{"formula": "K₂Li₂SnSe₄", "sg": "C2/m, no. 12", "xc": "HSE12", "remark": "without LO-TO splitting", "highest phonon wavenumber at q = 0 (without LO–TO splitting) [1/cm]": 431}
{"formula": "Ti₂ZnGe₃", "sg": "Amm2, no. 38", "xc": "GGA-PBEsol", "remark": "without LO-TO splitting", "highest phonon wavenumber at q = 0 (without LO–TO splitting) [1/cm]": 311}
{"formula": "BaIn₂TeSe₃", "sg": "C2, no. 5", "case": "(100) plane strained biaxially by -2%", "xc": "GGA-PBEsol", "remark": "without LO-TO splitting", "highest phonon wavenumber at q = 0 (without LO–TO splitting) [1/cm]": 227}
{"formula": "β-PbO2", "sg": "P42/mnm", "case": "+1.5% uniaxial strain along [100], other dimensions held", "measured": "unstrained PbO2 (P42/mnm): highest zone-centre phonon = 653 cm⁻¹ (Raman)", "xc": "SOGGA", "remark": "without LO-TO splitting", "highest phonon wavenumber at q = 0 (without LO–TO splitting) [1/cm]": 604}
{"formula": "TiNi", "sg": "P4/nmm", "xc": "PET-OMat-S (machine-learned potential)", "remark": "without LO-TO splitting", "highest phonon wavenumber at q = 0 (without LO–TO splitting) [1/cm]": 272}
{"formula": "L12 Ni₃Mn", "case": "lattice parameters set to Ni₃Pd values", "xc": "PET-OMat-S (machine-learned potential)", "remark": "without LO-TO splitting", "highest phonon wavenumber at q = 0 (without LO–TO splitting) [1/cm]": 251}
{"formula": "InAl₃AsBi₃", "sg": "R3m, no. 160", "xc": "PET-OMAD-S (machine-learned potential)", "remark": "without LO-TO splitting", "highest phonon wavenumber at q = 0 (without LO–TO splitting) [1/cm]": 325}
{"formula": "L10 AuCu", "sg": "P4/mmm, no. 123", "case": "+2% axial strain in the [100] direction", "xc": "HSE", "remark": "without LO-TO splitting", "highest phonon wavenumber at q = 0 (without LO–TO splitting) [1/cm]": 183}
{"formula": "Ba₃Sc₂Cu₂O₅S₂", "sg": "I4/mmm, no. 139", "xc": "GGA-PBEsol", "remark": "without LO-TO splitting", "highest phonon wavenumber at q = 0 (without LO–TO splitting) [1/cm]": 709}
{"formula": "rhombohedral Ni₃C", "xc": "SevenNet-l3i5 (machine-learned potential)", "remark": "without LO-TO splitting", "highest phonon wavenumber at q = 0 (without LO–TO splitting) [1/cm]": 683}
{"formula": "Zr₄AgGa", "sg": "I422, no. 97", "case": "-1.6% axial strain in the [100] direction", "xc": "GGA-PBEsol", "remark": "without LO-TO splitting", "highest phonon wavenumber at q = 0 (without LO–TO splitting) [1/cm]": 263}
{"formula": "ZnGa₂GeN₄", "sg": "I-42m, no. 121", "case": "(001) plane strained biaxially by +1.5%", "xc": "GGA-PBEsol", "remark": "without LO-TO splitting", "highest phonon wavenumber at q = 0 (without LO–TO splitting) [1/cm]": 699}
{"formula": "CaMgSb", "sg": "I4/mmm", "xc": "PET-OMat-S (machine-learned potential)", "remark": "without LO-TO splitting", "highest phonon wavenumber at q = 0 (without LO–TO splitting) [1/cm]": 233}
{"formula": "Hf₃WO₈", "sg": "Immm, no. 71", "case": "lattice parameters set to Ir₃WO₈ values", "xc": "SevenNet-l3i5 (machine-learned potential)", "remark": "without LO-TO splitting", "highest phonon wavenumber at q = 0 (without LO–TO splitting) [1/cm]": 900}
{"formula": "InGa₂Al₂As₅", "sg": "I-4m2, no. 119", "xc": "GFN1-xTB (tight binding)", "remark": "without LO-TO splitting", "highest phonon wavenumber at q = 0 (without LO–TO splitting) [1/cm]": 340}
{"formula": "WAlO₄", "sg": "Cmmm, no. 65", "case": "(001) plane strained biaxially by -2%", "xc": "HSE", "remark": "without LO-TO splitting", "highest phonon wavenumber at q = 0 (without LO–TO splitting) [1/cm]": 951}
{"formula": "MgZnIn₄O₈", "sg": "R3m, no. 160", "xc": "PET-MAD-S 1.6 (machine-learned potential)", "remark": "without LO-TO splitting", "highest phonon wavenumber at q = 0 (without LO–TO splitting) [1/cm]": 658}
{"formula": "CrMn2Ni", "sg": "P4/mmm", "case": "+0.75% uniaxial strain along [100]", "xc": "PET-OMat-S (machine-learned potential)", "remark": "without LO-TO splitting", "highest phonon wavenumber at q = 0 (without LO–TO splitting) [1/cm]": 257}
{"formula": "Ba₂LuPO₆", "sg": "Fm-3m, no. 225", "case": "lattice parameters set to Ba₂LuSbO₆ values", "xc": "GGA-PBEsol", "remark": "without LO-TO splitting", "highest phonon wavenumber at q = 0 (without LO–TO splitting) [1/cm]": 596}
{"formula": "CdHg3S4", "sg": "P-43m", "xc": "GGA-PBEsol", "remark": "without LO-TO splitting", "highest phonon wavenumber at q = 0 (without LO–TO splitting) [1/cm]": 278}
{"formula": "fergusonite LuTaO₄", "sg": "C2/c, no. 15", "case": "(001) plane strained biaxially by -1.6%", "xc": "GGA-PBEsol", "remark": "without LO-TO splitting", "highest phonon wavenumber at q = 0 (without LO–TO splitting) [1/cm]": 823}
{"formula": "ZnPt₂In", "sg": "Pmm2, no. 25", "xc": "r²SCAN", "remark": "without LO-TO splitting", "highest phonon wavenumber at q = 0 (without LO–TO splitting) [1/cm]": 191}
{"formula": "MgCd₂SSe₂", "sg": "Immm, no. 71", "xc": "PET-MAD-S 1.6 (machine-learned potential)", "remark": "without LO-TO splitting", "highest phonon wavenumber at q = 0 (without LO–TO splitting) [1/cm]": 229}
{"formula": "ScB3As4", "sg": "P-4m2", "xc": "HSE", "remark": "without LO-TO splitting", "highest phonon wavenumber at q = 0 (without LO–TO splitting) [1/cm]": 737}